Within WC, PdPtNi4B2 (space group Amm2) (+0.8% biaxial strain in the (001) plane) is found to have a near-Fermi-level density of states (DOS, window half-width ≈ 0.2 eV) of 0.672 states/eV per atom.

WCr2PtP (space group P4/mmm) was studied in PBEsol+DMFT, where its largest long-lived d-shell local moment in the paramagnetic state equals 3.323 μ_B and its largest instantaneous d-shell moment m_inst equals 3.604 μ_B.

Within MN15, LaTiTaO6 (space group P-31c) is found to have a calculated Eg (direct) of 7.214 eV.

perovskite bismuth indate (space group Pna2_1) (ε_biax = +2.25% in the (100) plane) was studied in DFT-r2SCAN, where its median of the energy distribution of optical transitions equals 6.404 eV, its total energy per atom referenced to zero strain equals 4.815 meV per atom and its average in-plane stress (tensile positive) equals 2.598 GPa.

Within DFT-PBEsol, Cs4TiO4 (space group C2/m) (remark: doubtful) is found to have a hole conductivity effective mass (directional harmonic mean) of 5.059 m0.

Sr2CuPAs (space group Cmc2_1) was studied in DFT-r2SCAN, where its average volume per atom equals 26 A^3/atom.

Ta2MoOs (space group Fm-3m) (ε_biax = +4.5% in the (111) plane) was studied in revTPSS, where its near-Fermi-level density of states (DOS, window half-width ≈ 0.2 eV) equals 0.247 states/eV per atom and its Fermi velocity averaged over the Fermi surface equals 4.572 10⁵ m/s.

Within MS2, BaZn2O3 (space group Immm) is found to have a calculated Eg (direct) of 2.157 eV.

Within DFT-HSE06, Ga5Al3Sb5As3 (space group Pm) (remark: doubtful: it includes the strain energy of another functional's geometry) is found to have an E_form of -0.2 eV/atom.

VInF3 (space group Pm-3m) was studied in DFT-HSE06, where its onset energy of strong light absorption (abs. coeff. 10/μm) equals 4.862 eV, its spectral reflectance at 589 nm equals 9.862 %, its real refractive index (589 nm) equals 1.916, its imaginary part of the refractive index at 589 nm equals 0.000, its real refractive index (193 nm) equals 1.983 and its imaginary part of the refractive index at 193 nm equals 1.229.

Within PBEsol+DMFT, Ca2MgRhO6 (space group R-3) ((0001) in-plane biaxial strain of -3.6%, no out-of-plane cell relaxation) (remark: not the ground state) is found to have a largest long-lived d-shell local moment in the paramagnetic state of 1.065 μ_B and a largest instantaneous d-shell moment m_inst of 1.820 μ_B.

ZrNb3AlN5 (space group Imm2) (lattice parameters set to ZrNb3CrN5 values) was studied in DFT-r2SCAN, where its near-Fermi-level density of states (DOS, window half-width ≈ 0.2 eV) equals 0.430 states/eV per atom.

Within DFT-r2SCAN, MoPt2 (space group Immm) (ε_biax = -2% in the (010) plane) is found to have an average volume per atom of 15 A^3/atom. As measured, unstrained MoPt2 (Immm) has a volume of 14.77 Å³/atom (diffraction).

Au2Co2TeO6 (space group C2/m) (ε_biax = +1.5% in the (010) plane) was studied in optB86b-vdW+SOC, where its near-Fermi-level density of states (DOS, window half-width ≈ 0.4 eV) equals 0.556 states/eV per atom, its largest on-site spin moment equals 2.525 μ_B and its maximum magnitude of the site-projected orbital moment equals 0.213 μ_B.

Within PET-OMat-S (machine-learned potential), In2Al3As3Sb2 (space group Imm2) (remark: without LO-TO splitting) is found to have a top zone-centre optical mode of 338 cm⁻¹.

Within SevenNet-0 (machine-learned potential), Ge2Cd2STe3 (space group P4/mmm) is found to have an E_form of -0.2 eV/atom.

Within MS-PBEl, MnAl12 (space group Im-3) (-1.5% uniaxial strain along [111]) is found to have a near-Fermi-level density of states (DOS, window half-width ≈ 0.4 eV) of 0.268 states/eV per atom.

Within DFT-r2SCAN, VTaMnGe (space group F-43m) (lattice parameters set to VCrMnGe values) is found to have a mean NN distance of 2.524 Å and a mean distance between the tantalum site and the 8 closest atoms of 2.524 Å.

Within r2SCAN+rVV10, HfZrNb2O8 (space group Cm) (remark: doubtful: it includes the strain energy of another functional's geometry) is found to have an E_form of -3.3 eV/atom.

SnSi5N8 (space group I-4) was studied in DFT-PBEsol, where its elastic stiffness coefficient c13 equals 188.1 GPa, its elastic stiffness coefficient c33 equals 308.7 GPa, its elastic stiffness coefficient c44 equals 158.4 GPa, its VRH Poisson's ratio equals 0.289, its empirical Vickers hardness estimate equals 17.36 GPa and its aggregate compressional wave velocity VP equals 9.590 km/s.

Ca2MnS3 (space group C2/m) (at 6 GPa) was studied in DFT-r2SCAN, where its largest on-site spin moment equals 4.352 μ_B.

Within PBEsol+SOC, RbMoBr6 (space group R-3m) is found to have a near-Fermi-level density of states (DOS, window half-width ≈ 0.2 eV) of 0.675 states/eV per atom, a largest on-site spin moment of 0.872 μ_B and a maximum magnitude of the site-projected orbital moment of 0.108 μ_B.

Co2Ga2Se5 (space group P-3m1) (at 4.5 GPa) was studied in DFT-HSE06 (remark: doubtful), where its near-Fermi-level density of states (DOS, window half-width ≈ 0.2 eV) equals 0.142 states/eV per atom.

MoSi4C5 (space group R3m) was studied in OFR2 (remark: doubtful: it includes the strain energy of another functional's geometry), where its E_form equals -0.1 eV/atom.

In2B3N5 (space group I-4m2) (at 8 GPa) was studied in DFT-PBEsol, where its calculated band gap equals 0.6 eV.

CoPt5Zn4 (space group P4/mmm) was studied in rVV10, where its E_form equals -0.4 eV/atom.

W5AlN6 (space group P3m1) was studied in HISS+SOC, where its calculated band gap equals 0.0 eV.

Hf2ZrPd4Ge2Si2 (space group Immm) was studied in DFT-HSE06, where its average volume per atom equals 16 A^3/atom.

Cu4ZrSnS6 (space group Cm) was studied in DFT-PBEsol, where its E_form equals -0.6 eV/atom.

Within rVV10, C18H14O2Se2 (space group P-1) is found to have an average volume per atom of 11 A^3/atom.

Ba3Sb2Si2 (space group Immm) was studied in PET-OMat-S (machine-learned potential), where its E_form equals -0.6 eV/atom.

Within DFT-PBEsol, BaTaNO2 (space group P4/mmm) is found to have a B0 of 204 GPa.